{"formula": "MoRuGe", "sg": "F-43m", "xc": "r²SCAN", "density [g/cm³]": 8.94, "energy above competing phases [meV/atom]": 50, "cohesive energy [eV/atom]": 5.42}
{"formula": "InRh2Y", "sg": "Fm-3m", "xc": "r²SCAN", "net moment [μB/atom]": 0.00}
{"formula": "AcTeSe", "sg": "P4/nmm", "xc": "LDA", "volume [Å³/atom]": 29.2}
{"formula": "VLiK2F6", "sg": "Fm-3m", "xc": "r2SCAN+U", "remark": "the magnetic order is undecided", "largest atomic moment [μB]": 1.54, "magnetisation [T]": 0.18, "lead of parallel spins over the best other order [meV per magnetic atom]": 0.0}
{"formula": "SnNiSc", "sg": "F-43m", "xc": "r²SCAN", "energy of formation [eV/atom]": -0.65}
{"formula": "yttrium nickel borocarbide", "sg": "I4/mmm", "xc": "r2SCAN, from the optical spectrum", "plasma energy of the free electrons [eV]": 4.70, "experimental value": "plasma energy 4.25 eV (by reflectance and electron energy loss)"}
{"formula": "Ga2YbCa2H2", "sg": "I4/mmm", "xc": "GGA-PBEsol", "phonon-limited resistivity at 300 K along the best direction [μΩ cm]": 27.42, "ratio of the highest to the lowest resistivity by direction": 7.61, "phonon-limited resistivity at 77 K by Ziman's formula [μΩ cm]": 8.61, "rise of the phonon-limited resistivity with temperature at 300 K [% per K]": 0.34, "Drude lifetime of the electrons at 300 K [fs]": 7.6, "plasma energy in PBEsol [eV]": 4.08}
{"formula": "LiHfRh2", "sg": "Fm-3m", "xc": "r²SCAN", "energy of formation [eV/atom]": -0.74}